DFT results

Task: estimate the SCAN result for type-I clathrate K4Si23.
Answer: ΔH_f -0.02 eV atom⁻¹

Task: estimate the LAK result for ytterbium(II) chloride (Pbca).
Answer: ΔH_f -2.69 eV atom⁻¹
When it is measured, the formation enthalpy is -184.5 kcal/mol (298 K, solution calorimetry).

Q: What does optB88-vdW give for ottemannite tin sesquisulfide (Pnma)?
A: The ΔH_f is -0.49 eV atom⁻¹.
As measured, it has a formation enthalpy of -263.6 kJ/mol (orthorhombic, 298 K).

Q: What does DFT-r2SCAN give for ilmenite NaBiO3 (R-3)?
A: The ΔH_f is -1.28 eV atom⁻¹.

Task: estimate the DFT-HSE06 result for Ba2In2Se5 (Pbca).
Answer: ΔH_f -1.45 eV atom⁻¹

Task: estimate the B3LYP result for zero-dimensional perovskite tetracesium lead hexabromide.
Answer: ΔH_f -1.79 eV atom⁻¹

Q: What does HSE06+D3 give for gadolinium aluminate perovskite?
A: The ΔH_f is -3.54 eV atom⁻¹.
As measured, GdAlO3 (Pnma) has a formation enthalpy of -1785 kJ/mol (perovskite, 298 K).

Task: estimate the DFT-HSE06 result for ZnS2 (Pa-3).
Answer: ΔH_f -0.49 eV atom⁻¹

Q: What does BEEF-vdW give for Sr-åkermanite (strontium magnesium disilicate) (P-42_1m)?
A: The ΔH_f is -3.05 eV atom⁻¹.
Measurements on it find a formation enthalpy of -921.74 kcal/mol (298 K).

Task: estimate the DFT-PBEsol result for Cs2In2(Te4O10)(TeO3)2 (P-1).
Answer: ΔH_f -1.33 eV atom⁻¹

Task: estimate the DFT-PBEsol result for chalcopyrite copper aluminum disulfide (I-42d).
Answer: ΔH_f -0.83 eV atom⁻¹

Q: What does rev-vdW-DF2 give for CsSmGeSe4 (P212121)?
A: The ΔH_f is -1.18 eV atom⁻¹.

Q: What does rev-vdW-DF2 give for cesium bismuth telluride (C2/m)?
A: The ΔH_f is -0.37 eV atom⁻¹.

Task: estimate the DFT (LDA) result for montebrasite (LiAl(PO4)(OH)).
Answer: ΔH_f -2.70 eV atom⁻¹

Task: estimate the DFT-PBE result for Na2Ti2Sb2O (I4/mmm).
Answer: ΔH_f -1.09 eV atom⁻¹

Q: What does DFT-r2SCAN give for eulytine-type bismuth germanate?
A: The ΔH_f is -1.60 eV atom⁻¹.

Q: What does DFT-PBE give for wurtzite-stannite Cu2CdGeS4 (Pmn21)?
A: The ΔH_f is -0.41 eV atom⁻¹.

Task: estimate the r²SCANh result for Sm2Mn3Sb4S12 (C2/m).
Answer: ΔH_f -1.08 eV atom⁻¹

Task: estimate the vdW-DF2 result for lanthanum nickel carbide (Amm2).
Answer: ΔH_f -0.29 eV atom⁻¹

Q: What does DFT-r2SCAN give for β-pyrochlore CsOs2O6?
A: The ΔH_f is -1.36 eV atom⁻¹.

Q: What does B3LYP give for Ba2YGaTe5 (Cmc2_1)?
A: The ΔH_f is -1.57 eV atom⁻¹.

Q: What does optB88-vdW give for chalcopyrite silver gallium sulfide?
A: The ΔH_f is -0.55 eV atom⁻¹.
Experiment gives AgGaS2 (I-42d) a formation enthalpy of -0.7846 eV/atom (298 K, EMF).

Q: What does DFT-PBE give for Na2ZnSn2S6 (Fdd2)?
A: The ΔH_f is -0.72 eV atom⁻¹.

Q: What does BLYP give for Nd3Ni13B2 (P6/mmm)?
A: The ΔH_f is -0.39 eV atom⁻¹.

Q: What does DFT-PBEsol give for LaIn3 (Pm-3m)?
A: The ΔH_f is -0.52 eV atom⁻¹.
When it is measured, the formation enthalpy is -49.94 kcal/mol, or -0.5414 eV/atom (AuCu3 type, 298 K, DTA).

Q: What does revPBE+D3 give for holmium orthoferrite (Pnma)?
A: The ΔH_f is -2.43 eV atom⁻¹.
Experiment gives it a formation enthalpy of -1364 kJ/mol (298.15 K, solid-state electrochemical cells and DSC).

Q: What does RPA give for rutile MgF2 (P42/mnm) (on the r2SCAN structure)?
A: The ΔH_f is -3.82 eV atom⁻¹.
In the lab, MgF2 (P42/mnm) shows a formation enthalpy of -1123.4 kJ/mol (298 K).

Task: estimate the r²SCAN+D3 result for demicheleite-(Cl) (bismuth sulfochloride) (Pnma).
Answer: ΔH_f -0.82 eV atom⁻¹
As measured, it has a formation enthalpy of -207.5 kJ/mol (powder, 298 K, decomposition pressure measurements).

Q: What does DFT-PBEsol give for FeSi-type chromium monosilicide?
A: The ΔH_f is -0.37 eV atom⁻¹.
Measurements on CrSi (P213) find a formation enthalpy of -53.3 kJ/mol (298 K, Knudsen effusion mass spectrometry).

Q: What does vdW-DF3-opt2 give for tetragonal rubidium dihydrogen phosphate?
A: The ΔH_f is -1.92 eV atom⁻¹.
In experiments on RbH2PO4 (I-42d), the formation enthalpy is -1562.9 kJ/mol, or -2.0248 eV/atom (298 K).

Q: What does DFT-PBE give for chalcopyrite CuAlSe2 (I-42d)?
A: The ΔH_f is -0.63 eV atom⁻¹.

Q: What does vdW-DF-cx give for C15 ZrCr2?
A: The ΔH_f is -0.04 eV atom⁻¹.